- Ce6Si4S17 in #2: RPBE lattice parameter along the a axis 9.161 Å, b 10.233 Å, c lattice constant 14.645 Å, angle between the b and c axes 82.21 deg, β 86.28 deg, unit cell angle ∠(a, b) 88.96 deg
- CsTbCdSe3 in #63: r2SCAN+D4 atomic volume 31.6 Å^3/atom; vs observed: volume = 31.23 Å³/atom (153 K, diffraction)
- calcium titanium silicate (CaTiSiO5) in #15: revTPSS, Reuss's bound, as under hydrostatic pressure bulk modulus B 122 GPa; vs observed: bulk modulus = 131.4 GPa (titanite A2/a, isothermal, high-pressure A2/a phase, fit to data above 3.6 GPa, K' fixed at 4, high-pressure X-ray diffraction)
- tetragonal Ru2Ge3: MS2 atomic volume 14.9 Å^3/atom; vs observed: volume = 14.76 Å³/atom (diffraction)
- Pb2VO2(SeO3)2Cl in #4: r2SCAN+rVV10 E_f -1.51 eV/atom
- GdCd4O(BO3)3 in #8: LAK lattice parameter along the a axis 8.022 Å, b 15.915 Å, c lattice constant 3.557 Å, β 100.41 deg
- LaVI5O16 in #14: HSE06, corrected for spin-orbit coupling E_f -0.90 eV/atom
- BaSn2S5 in #56: HSE06, corrected for spin-orbit coupling theoretical band gap Eg 2.63 eV; vs observed: BaSn2S5 (orthorhombic): band gap = 2.35 eV (single crystal, approximate value)
- orthorhombic heptachromium tricarbide: DFT (r2SCAN) spin moment at the Cr site 1.27 μ_B
- stolzite (lead tungstate): B3LYP (remark: of the electrons alone, at long wavelengths) optical index n 2.04, Δn 0.0510; vs observed: refractive index = 2.2 (single crystal, at 510 nm), size of the birefringence = 0.08 (stolzite, at 589 nm)
- Nd2Zr2O7 in Fd-3m: PBE0 TD 537 K; vs observed: Debye temperature = 514 K (pyrochlore, powder, calorimetric, heat capacity)
- rock-salt europium selenide: hybrid DFT (HSE06) zone-center TO phonon frequency 119 cm-1; vs observed: zone-centre TO phonon = 127.8 cm⁻¹ (cubic, 300 K, IR measurement)